Crystal & Symmetry & System & Theory & Remark & Result & experiment \\
\hline
GaAl$_{7}$N$_{4}$Sb$_{4}$ & R3m & - & optB88-vdW & - & DOS within ~0.4 eV of E$_{F}$ 0.289 states/eV per atom & - \\
InGaAlBSb$_{4}$ & Pm & - & TASK & - & DOS within ~0.4 eV of E$_{F}$ 0.039 states/eV per atom & - \\
Au6TeSe6 & R-3m & - & DFT-HSE06 & - & DOS within ~0.4 eV of E$_{F}$ 0.340 states/eV per atom & - \\
Zr$_{2}$HfNbSe$_{8}$ & C2/m & under biaxial strain of +2% in the (100) plane & optB86b-vdW & - & DOS within ~0.4 eV of E$_{F}$ 0.372 states/eV per atom & - \\
MgYIn$_{2}$O & P4/mmm & - & DFT-HSE06 & - & DOS within ~0.4 eV of E$_{F}$ 0.386 states/eV per atom; maximum phonon frequency at Γ (simulation cell) 367.9 cm-1 & - \\
AgNi4Sn & F-43m & - & rMS-RPBEl & - & DOS within ~0.4 eV of E$_{F}$ 1.067 states/eV per atom & - \\
SrMgIn$_{4}$Pd$_{2}$ & Immm & - & DFT-PBEsol & - & DOS within ~0.4 eV of E$_{F}$ 0.383 states/eV per atom; maximum phonon frequency at Γ (simulation cell) 329.3 cm-1; mixing energy relative to SrMg$_{5}$Pd$_{2}$ and SrIn$_{5}$Pd$_{2}$ in the Immm structure -60.77 meV per atom & - \\
CoNiCu4 & P2/m & - & DFT-HSE06 & - & DOS within ~0.4 eV of E$_{F}$ 0.274 states/eV per atom; degree of spin polarisation around E$_{F}$ -19.19 %; largest single-site spin moment (m$_{max}$) 2.274 μB & - \\
TaCu$_{3}$ & P4/mmm & keeping the FeCu$_{3}$ lattice & vdW-DF-cx & - & DOS within ~0.4 eV of E$_{F}$ 1.299 states/eV per atom & - \\
In$_{2}$GaBSb$_{4}$ & Pmm2 & - & DFT-r2SCAN & - & DOS within ~0.4 eV of E$_{F}$ 0.065 states/eV per atom & - \\
CrSb$_{2}$ & I4/mcm & - & DFT-HSE06 & - & DOS within ~0.4 eV of E$_{F}$ 0.477 states/eV per atom; degree of spin polarisation around E$_{F}$ 12.63 %; largest single-site spin moment (m$_{max}$) 3.942 μB & CrSb2 (orthorhombic marcasite, Pnnm): ordered moment 1.9 μB (for Cr, neutron diffraction) \\
MnCu & P4/mmm & keeping the MnPd lattice & PBEsol+SOC & - & DOS within ~0.4 eV of E$_{F}$ 0.689 states/eV per atom; largest single-site spin moment (m$_{max}$) 3.598 μB; largest orbital moment magnitude on any atom 0.015 μB & - \\
TiNbMoAl & P4mm & - & TPSS & - & DOS within ~0.4 eV of E$_{F}$ 0.576 states/eV per atom & - \\
MnAl$_{2}$ & P6/mmm & - & HISS & not the ground state & DOS within ~0.4 eV of E$_{F}$ 0.352 states/eV per atom; degree of spin polarisation around E$_{F}$ 4.26 %; maximum phonon frequency at Γ (simulation cell) 332.4 cm-1; largest single-site spin moment (m$_{max}$) 4.298 μB & - \\
NiAu3Al8 & Pm-3m & - & MS-B86bl & doubtful & DOS within ~0.4 eV of E$_{F}$ 0.302 states/eV per atom & - \\
CaYPt$_{2}$ & C2 & - & DFT-HSE06 & - & DOS within ~0.4 eV of E$_{F}$ 0.363 states/eV per atom & - \\
In$_{7}$N$_{3}$As$_{3}$Sb & Imm2 & uniaxial strain ε = -2.4% along [001] & HSEsol & - & DOS within ~0.4 eV of E$_{F}$ 0.075 states/eV per atom; strain energy 1.253 meV per atom; tension-positive uniaxial stress -0.656 GPa & - \\
CaLa$_{3}$Al$_{8}$ & P3m1 & - & DFT-r2SCAN & - & DOS within ~0.4 eV of E$_{F}$ 0.560 states/eV per atom & - \\
TaVPt$_{6}$ & Cmmm & - & DFT-r2SCAN & - & DOS within ~0.4 eV of E$_{F}$ 0.627 states/eV per atom; degree of spin polarisation around E$_{F}$ 27.13 %; maximum phonon frequency at Γ (simulation cell) 195.8 cm-1; largest single-site spin moment (m$_{max}$) 1.519 μB; mixing energy relative to VPt$_{3}$ and TaPt$_{3}$ in the I4/mmm structure -1.011 meV per atom & - \\
Sc$_{3}$Co$_{6}$AlIn$_{2}$ & C2/m & - & r2SCAN+rVV10 & - & DOS within ~0.4 eV of E$_{F}$ 0.408 states/eV per atom & - \\
HgB2Si8N8 & P-3m1 & - & PBEsol+D3(BJ) & - & DOS within ~0.4 eV of E$_{F}$ 0.464 states/eV per atom & - \\
Hf4NbWAl6 & C2/m & - & DFT-HSE06 & - & DOS within ~0.4 eV of E$_{F}$ 0.458 states/eV per atom; shear modulus (VRH average) 69.51 GPa; VRH Young's modulus 177.4 GPa; ν$_{H}$ 0.276; aggregate compressional wave velocity V$_{P}$ 4.993 km/s; transverse sound velocity v$_{t}$ of the polycrystalline aggregate 2.777 km/s & - \\
CuSn$_{4}$ & Ccce & - & rSCAN & - & DOS within ~0.4 eV of E$_{F}$ 0.409 states/eV per atom & - \\
Ca$_{2}$RuIrGaSi & Pmm2 & - & DFT-r2SCAN & - & DOS within ~0.4 eV of E$_{F}$ 0.332 states/eV per atom; maximum phonon frequency at Γ (simulation cell) 386.1 cm-1; mixing energy relative to Ca$_{2}$Ir$_{2}$GaSi and Ca$_{2}$Ru$_{2}$GaSi in the P4mm structure -27.15 meV per atom & - \\